Calculated properties

- ZnHgSTe (space group R3m): DFT-PBEsol volume per atom 26.6 Å³ per atom
- cesium aluminum hydride (CsAlH4) (space group Cmc21): PET-MAD-S 1.6 (machine-learned potential) volume per atom 16.4 Å³ per atom
- MoNbTi2O8 (space group C2/m), -1% biaxial strain in the (010) plane: DFT-PBEsol volume per atom 10.8 Å³ per atom
- Cd4MnSe5 (space group R3m): DFT-PBEsol volume per atom 27.5 Å³ per atom
- Y4As2Se3 (space group P-6m2): DFT-PBEsol volume per atom 26.6 Å³ per atom
- wurtzite gallium phosphide: rVV10 volume per atom 21.0 Å³ per atom [lab value: GaP (F-43m): volume = 20.24 Å³/atom (diffraction)]
- TiPd2Ag (space group Fm-3m): DFT-PBEsol volume per atom 15.3 Å³ per atom
- cubic perovskite barium stannate: DFT-PBEsol volume per atom 14.0 Å³ per atom [lab value: volume = 13.87 Å³/atom (diffraction)]